DFT results

NiMnS2 (space group R-3m, #166); MACE-MPA-0 (machine-learned potential); shear modulus (Hill average) 38.97 GPa; Young's modulus (Hill average) 100.7 GPa; elastic constant C11 124.2 GPa; elastic constant C12 45.02 GPa; elastic constant C13 62.21 GPa; elastic constant C33 144.4 GPa
MgCuP (space group P-62m); PET-OMat-S (machine-learned potential); shear modulus (Hill average) 48.33 GPa; Young's modulus (Hill average) 124.0 GPa; elastic constant C11 170.9 GPa; elastic constant C12 58.68 GPa; elastic constant C13 55.78 GPa; elastic constant C33 172.2 GPa
ZnSnMg4O6 (space group P2/m, #10); SevenNet-l3i5 (machine-learned potential); shear modulus (Hill average) 31.55 GPa; Young's modulus (Hill average) 86.95 GPa
SiGe (space group R3, #146); Tersoff (force field) (remark: doubtful: it relaxed to a cell whose proportions differ from the given one's by over 8%); shear modulus (Hill average) 46.00 GPa; Young's modulus (Hill average) 117.7 GPa; elastic constant C11 147.7 GPa; elastic constant C12 58.46 GPa; elastic constant C13 43.95 GPa; elastic constant C33 220.4 GPa
Zn2HgSeTe2 (space group I-4m2, #119); PET-OMat-S (machine-learned potential); shear modulus (Hill average) 19.76 GPa; Young's modulus (Hill average) 51.25 GPa; elastic constant C11 73.82 GPa; elastic constant C12 19.23 GPa; elastic constant C13 33.14 GPa; elastic constant C33 59.61 GPa
wurtzite GaAs; PBEsol; shear modulus (Hill average) 40.99 GPa; Young's modulus (Hill average) 103.1 GPa; elastic constant C11 131.1 GPa; elastic constant C12 47.16 GPa; elastic constant C13 31.86 GPa; vs experimental value: GaAs (F-43m): shear modulus = 46.6 GPa, Young's modulus = 118 GPa
wurtzite AlP (space group P63mc); SevenNet-l3i5 (machine-learned potential); shear modulus (Hill average) 40.77 GPa; Young's modulus (Hill average) 105.5 GPa; energy relative to the zinc blende structure 7.90 meV/atom; Poisson's ratio (Hill average) 0.294; Vickers hardness (empirical estimate) 6.157 GPa; longitudinal speed of sound in a polycrystal 7.782 km/s; vs experimental value: AlP (zincblende, F-43m): Vickers hardness = 9.4 GPa
Ge7Si3 (space group R3m); GFN1-xTB (tight binding); shear modulus (Hill average) 37.19 GPa; Young's modulus (Hill average) 95.43 GPa; elastic constant C11 127.9 GPa; elastic constant C12 49.06 GPa; elastic constant C13 43.24 GPa
SnPbSTe (space group P4/mmm, #123); PBE; shear modulus (Hill average) 26.43 GPa; Young's modulus (Hill average) 66.01 GPa; elastic constant C11 77.21 GPa; elastic constant C12 43.72 GPa; elastic constant C13 8.75 GPa; elastic constant C33 117.6 GPa
FeAl2 (space group I4/mmm), on the lattice of RuAl2; MACE-MPA-0 (machine-learned potential); shear modulus (Hill average) 57.57 GPa; Young's modulus (Hill average) 133.0 GPa; elastic constant C11 93.15 GPa; elastic constant C12 38.92 GPa; elastic constant C13 48.76 GPa; elastic constant C33 131.4 GPa
MoWN2 (space group P-3m1, #164); PET-OMat-S (machine-learned potential); shear modulus (Hill average) 221.6 GPa; Young's modulus (Hill average) 548.9 GPa; elastic constant C11 567.6 GPa; elastic constant C12 224.9 GPa; elastic constant C13 211.8 GPa; elastic constant C33 733.1 GPa
AgNaSe (space group P4/nmm, #129); PBE+D3(BJ); shear modulus (Hill average) 18.79 GPa; Young's modulus (Hill average) 49.28 GPa; elastic constant C11 74.88 GPa; elastic constant C12 22.20 GPa; elastic constant C13 31.21 GPa; elastic constant C33 73.64 GPa
Fe2CoCu (space group Pmmm); MACE-MPA-0 (machine-learned potential); shear modulus (Hill average) 39.03 GPa; Young's modulus (Hill average) 107.7 GPa; Poisson's ratio (Hill average) 0.380; longitudinal speed of sound in a polycrystal 4.924 km/s; transverse speed of sound in a polycrystal 2.167 km/s; elastic Debye temperature 320.9 K
MgCdSSe (space group P3m1, #156); PET-OMat-S (machine-learned potential); shear modulus (Hill average) 16.78 GPa; Young's modulus (Hill average) 45.06 GPa; elastic constant C11 71.52 GPa; elastic constant C12 39.59 GPa; elastic constant C13 32.43 GPa; elastic constant C33 78.43 GPa
TiZrSr2O6 (space group P4/mmm, #123); r2SCAN+rVV10; shear modulus (Hill average) 110.0 GPa; Young's modulus (Hill average) 274.3 GPa; elastic constant C11 325.3 GPa; elastic constant C12 127.8 GPa; elastic constant C13 91.77 GPa
CdMgLi4O4 (space group C2/m, #12); MACE-MPA-0 (machine-learned potential); shear modulus (Hill average) 40.58 GPa; Young's modulus (Hill average) 103.3 GPa; Poisson's ratio (Hill average) 0.273; longitudinal speed of sound in a polycrystal 6.254 km/s; transverse speed of sound in a polycrystal 3.495 km/s; elastic Debye temperature 514.4 K